First-principles data

According to DFT-r2SCAN, a palladium atom occupying a nickel lattice site (Pd_Ni) in Rb2Co2NiS4 [Fmmm] (1 out of 4) has a net spin moment of the cell of 8 μB and a largest spin moment on one atom of 1.023 μB.
According to WC, ThCr2Si2-type BaRh2As2(101) surface (11.5 Å thick film) has a work function of 3.7 eV.
According to DFT-HSE06, Hf2Pt3Ni3 [P63/mmc] has a density of states within about 0.4 eV of the Fermi level of 0.111 states/eV per atom.
According to BEEF-vdW, a (100) thin film of Ba2In3Bi2 (~12 Å thick, indexed on the ordered crystal's axes, outermost Bi replaced by Sb) has a work function of 3.5 eV.
At the DD-r²SCANH level, a selenium atom occupying a germanium lattice site (Se_Ge) in chalcopyrite ZnGeP2 [I-42d] (6.25% Se doping) shows a theoretical widest gap near the Fermi level of 1.206 eV and a theoretical gap between filled and empty levels of 1.206 eV. Experimentally, undoped ZnGeP2 (I-42d) has a band gap of 2.0 eV (single crystal, absorption edge and electroreflectance).
According to DFT-HSE06, the (101) surface of Sc2Cu2Bi [P4/mbm] (6.7 Å film) (remark: doubtful: it includes the strain energy of another functional's geometry) has a surface energy of 1.2 J/m2.
According to MVS, a (100) thin film of IrSn4 (thickness ≈ 13 Å) has a work function of 4.3 eV.
At the rev-vdW-DF2 level, PdAuIn2(110) surface [Fm-3m] (7.0 Å thick film) shows a work function of 4.7 eV.
According to DFT-r2SCAN, ordered SrNiSn0.5Ge1.5 [Cm] has a density of states within about 0.4 eV of the Fermi level of 0.464 states/eV per atom.
At the r²SCAN+SOC level, Ga substituting for Ta in α-Ta2C [P-3m1] (16.7% Ga) shows a density of states within about 0.4 eV of the Fermi level of 0.344 states/eV per atom.
At the GAM level, a neutral aluminum antisite on the strontium site (Al_Sr) in SrAlSiN3 [P21] (48 atoms/cell) shows a net spin moment of the cell of 1 μB and a largest spin moment on one atom of 0.189 μB.
According to DFT (LDA), Zr4Zn2ON [Amm2] has a theoretical band gap of 0.0 eV.
According to HSE12s, GeSe [P63/mmc] has a density of states within about 0.4 eV of the Fermi level of 0.120 states/eV per atom.
According to DFT-HSE06, Bi2Fe4O9 [Pbam] (remark: not the ground state) has a theoretical widest gap near the Fermi level of 2.807 eV, a theoretical gap between filled and empty levels of 2.807 eV and a largest spin moment on one atom of 4.256 μB. Experimentally, it has a band gap of 2.1 eV (approximate value) and an ordered moment of 3.73 μB (single crystal, for Fe, 15 K, single-crystal neutron diffraction).
According to rev-vdW-DF2, Zr2VSe6 [R-3] has a formation energy of -1.1 eV/atom.
According to rev-vdW-DF2, Sc2IrPd3Si4 [C222] has a density of states within about 0.4 eV of the Fermi level of 0.437 states/eV per atom.
At the N12-SX level, a two-dimensional (2D) nanosheet of InSbSe3 [P3m1] (1-layer) (remark: doubtful) shows an electron affinity of 4.2 eV.
At the r²SCAN+SOC level, BeZn2SeTe2 [P3m1] shows a hole mass (harmonic mean over directions) of 0.248 m_e.
According to mBEEF, ordered Hg0.5Zn0.5Te(100) surface [Pmn21] (4.4 Å thick film) (remark: doubtful: it includes the strain energy of another functional's geometry) has a surface energy of 0.1 J/m2.
According to DFT-r2SCAN, MgTl2SiTe4 [I-42m] has an elastic constant C33 of 57.86 GPa, an elastic constant C44 of 11.52 GPa, a Poisson's ratio (Hill average) of 0.290, a longitudinal speed of sound in a polycrystal of 2.516 km/s, a transverse speed of sound in a polycrystal of 1.368 km/s and an elastic Debye temperature of 142.5 K.
At the GAM level, SiS2(010) surface [Pna21] (11.6 Å thick film) shows an electron affinity of 3.9 eV.
At the DFT-HSE06 level, Ti3Pd4In2(10-10) surface [P-3m1] (11.5 Å thick film) shows a work function of 4.1 eV.
According to MS1, antiperovskite PdCu3N has a density of states within about 0.4 eV of the Fermi level of 0.131 states/eV per atom.
According to r²SCAN+SOC, the (11-20) surface of Ti2GeN [R-3m] (4.5 Å film) has a density of states within about 0.2 eV of the Fermi level of 0.717 states/eV per atom.